Computed values

Task: estimate the SevenNet-l3i5 (machine-learned potential) result for TaHf2C2N [P-3m1].
Answer: elastic constant C44 152.9 GPa, Poisson's ratio (Hill average) 0.280, longitudinal speed of sound in a polycrystal 5.801 km/s, transverse speed of sound in a polycrystal 3.208 km/s and elastic Debye temperature 466.8 K

Q: What does PW91 give for B19 IrMo [Pmma]?
A: The energy of formation is -0.3 eV/atom.

Q: What does HSE06@PBE give for wurtzite ZnS [P6_3mc] (-2% (0001) biaxial strain)?
A: The calculated smallest direct gap is 3.478 eV.
Measurements on unstrained ZnS (2H, P63mc) find a band gap of 3.91 eV (2 K, gap at Gamma).

Task: estimate the AM05 result for fluorite-type Al2Pt (3 GPa) (remark: without LO-TO splitting).
Answer: top optical phonon 316 cm-1

Task: estimate the DFT-PBEsol result for AlPd [P2_13] (remark: without LO-TO splitting).
Answer: top optical phonon 345 cm-1

Q: What does DFT-PBEsol give for TaNb3N4 [P-6m2]?
A: The phonon-limited resistivity at 300 K is 17 μΩ cm.

Task: estimate the DFT-PBEsol result for c-BN (20 GPa).
Answer: bulk modulus 458 GPa
When BN (zinc blende, F-43m) at ambient pressure is measured, the bulk modulus is 400 GPa (Brillouin scattering).

Task: estimate the DFT-r2SCAN result for Ti [P6/mmm].
Answer: density of states within about 0.2 eV of the Fermi level 0.808 states/eV per atom, mean Fermi velocity 2.160 10⁵ m/s, Drude plasma energy (mean over directions) 2.730 eV, Drude plasma energy (in the basal plane) 2.695 eV, Drude plasma energy (along c) 2.798 eV and resistivity times mean free path, ρλ (mean over directions) 19.51 10⁻¹⁶ Ω m²
In experiments on Ti (P63/mmc), the plasma energy is 2.52 eV (Drude fit by eye to infrared optical constants).

Q: What does DFT-PBEsol give for CuAu-ordered AlGaAs2 (uniaxially strained by -3.6% along [001], zero transverse strain)?
A: The calculated smallest direct gap is 1.078 eV.

Task: estimate the PET-MAD-S 1.6 (machine-learned potential) result for WZrN [P4/nmm].
Answer: energy of formation -0.3 eV/atom

Task: estimate the PBE0@PBE result for wurtzite CdS (+1.5% biaxial strain in (0001), no Poisson relaxation).
Answer: calculated band gap 2.8 eV
As measured, unstrained CdS (wurtzite, P63mc) has a band gap of 2.45 eV (direct).

Q: What does PET-OMAD-S (machine-learned potential) give for Ca4TeS3 [Pm-3m]?
A: The transverse speed of sound in a polycrystal is 3.279 km/s and the elastic Debye temperature is 371.2 K.